| Crystal | Space group | Case | Functional | Atomic volume [Å^3/atom] | measured |
|---|---|---|---|---|---|
| AlGa$_5$N$_3$P$_3$ | Cm | - | rVV10 | 16.3 | - |
| Mn3HgTe4 | P1 | +1.5% uniaxial strain along [010] | PET-OMat-S (machine-learned potential) | 33.3 | - |
| CaZnPH | R-3m | - | SevenNet-l3i5 (machine-learned potential) | 17.0 | - |
| NiB (nickel monoboride) | I4$_1$/amd | - | HSE06 | 7.8 | NiB (Cmcm): volume = 8.02 Å³/atom (diffraction) |